Crystal & Symmetry & System & Functional & Remark & Result & expt. \\
\hline
W$_{2}$SiN & P2, No. 3 & - & HSE06 & - & DOS near E$_{F}$ (about ±0.4 eV) 0.281 states/eV per atom & - \\
Mg$_{2}$La$_{2}$Sb$_{2}$O & I4/mmm, No. 139 & - & r2SCAN & - & mean atomic volume 23.5 A^3/atom & - \\
HgGaSbTe(11$\bar{2}$0) surface & R3m, No. 160 & 6.6 Å film & r²SCAN+D3(BJ) & - & E$_{vac}$ − E$_{CBM}$ 4.54 eV & - \\
Hf$_{5}$S$_{8}$Se$_{2}$ & P3m1, No. 156 & - & HSE06+D3(BJ) & - & theoretical largest energy gap near the Fermi level 1.335 eV; theoretical HOMO-LUMO energy gap ΔE$_{HL}$ 1.335 eV & HfS1.6Se0.4 (alloy, P-3m1): band gap 1.73 eV (300 K, optical absorption edge) \\
Fe5Ir & P4/mmm & - & optB88-vdW & - & DOS near E$_{F}$ (about ±0.2 eV) 0.953 states/eV per atom; spin polarization P close to the Fermi level 12.69 %; maximum site-projected spin moment 2.696 μ_B & - \\
Ti$_{2}$RuAu(110) surface & P4/mmm, No. 123 & 4.3 Å film & PBEsol & - & E$_{vac}$ − E$_{F}$ 4.26 eV & - \\
L10 VRh(110) surface & - & 9.5 Å film & r2SCAN & - & surface energy σ 2.75 J m⁻² & - \\
ZrTe2 & R-3m & sheet, 1 layer & MS-PBEl & doubtful & E$_{vac}$ − E$_{F}$ 4.80 eV & - \\
Zr$_{3}$Cr$_{2}$N$_{5}$ & C2/m, No. 12 & neutral Zr vacancy (site 1 of 2), 30-atom cell, from the pure elements & r2SCAN & - & ΔE$_{f}$ 2.05 eV & - \\
hexagonal zinc sulfide & - & Hf dopant on a Zn site, 1 in 18 & HSE06 & doubtful & total spin magnetic moment of the cell 2 μ_B & - \\
Ti3W3Al2 & R32 & (10-10) surface, 8.2 Å film & r²SCAN+SOC & - & DOS near E$_{F}$ (about ±0.2 eV) 0.875 states/eV per atom & - \\
MnAl (manganese aluminum) & Pm$\bar{3}$m, No. 221 & - & r²SCAN+rVV10 & - & DOS near E$_{F}$ (about ±0.4 eV) 0.515 states/eV per atom; spin polarization P close to the Fermi level -36.75 %; maximum site-projected spin moment 3.339 μ_B & MnAl (τ, P4/mmm): ordered moment 1.94 μB (for Mn) \\